Simulation summary

| formula | symmetry | method | result | expt. |
|---|---|---|---|---|
| PdIn2 | Fm-3m, #225 | r2SCAN | enthalpy of formation -0.48 eV/atom | - |
| K3ErSi3O8(OH)2 | Pnma | r2SCAN | G-modulus 31.6 GPa; tensile modulus 79.9 GPa; ν 0.26; density ρ 3.41 g cm⁻³; bulk modulus of elasticity 52.7 GPa; A^U 0.99 | - |
| Ag2VF7 | C2/c, #15 | r2SCAN shifted to the HSE06 gap | refractive index (589 nm, 30° from c) 2.05; RI at 589 nm (along b) 2.42; refractive index for 589 nm light polarised at an angle of 10° to the a-axis 2.66 | - |
| Gd2Zr2O5Se2 | I4/mmm | r2SCAN | magnetic moment per atom 0.00 μB/atom | - |
| Mg2Si2AsP3 | C2, #5 | r2SCAN + spin-orbit coupling | spin-splitting energy ΔE (VB) 1 meV; valence-band spin-splitting strength αv 0.11 eV Å; spin splitting of the conduction band 0.00 meV | - |
| SrCaRh2N2 | P-4m2, #115 | r2SCAN | density of states at the Fermi level 0.39 per eV per atom | - |
| RaSr2In6O12 | P-6, #174 | r2SCAN | basal-plane hole effective mass 5.9 mₑ; c-axis hole mass mh,c 5.3 mₑ | - |
| Tl2RuBr6 | C2/m | HSE06 | theoretical minimum direct band gap 1.48 eV | - |
| BaCr2PaO8 | P-1, #2 | r2SCAN+U | V/N 17.6 Å^3/atom | - |
| MgMnPt2 | I4/mmm, #139 | r2SCAN | hyperbolic spectral bandwidth Δ(ħω) 0.00 eV; mean imaginary part of the interband dielectric function from 800 to 2500 nm 45 | - |
| LaIrAl4 | Pmma, #51 | r2SCAN | occupation n_3p per Al atom 2.1; centroid of the occupied Al 3p PDOS (EF = 0) -3.80 eV | - |
| Sc12Ni5Ga | Immm, #71 | r2SCAN | enthalpy of formation -0.38 eV/atom | - |
| Pd8GaSb2 | C2/m | r2SCAN | bare conduction-electron plasma energy Ep 4.52 eV; unscreened plasma energy (minimum over polarisation directions) 3.72 eV; lowest plasmon energy 13.13 eV; −ε1/ε2 at 633 nm 0.30; solar absorptance of an opaque sample 38 %; luminous transmittance of a 10 nm thick film 28 % | - |
| Ti2PTe2 | R-3m, #166 | r2SCAN+rVV10 | theoretical Eg^SOC 0.00 eV | band gap = 0 eV (rhombohedral tetradymite type, metallic, no gap) |
| VW14Mo | Cmmm, #65 | r2SCAN | enthalpy of formation -0.03 eV/atom | - |
| MnSnF4 | I4_1md, #109 | r2SCAN+U | energy above the convex hull 104 meV per atom; density ρ 4.35 g cm⁻³; formation enthalpy with spin-orbit coupling -2.576 eV/atom | - |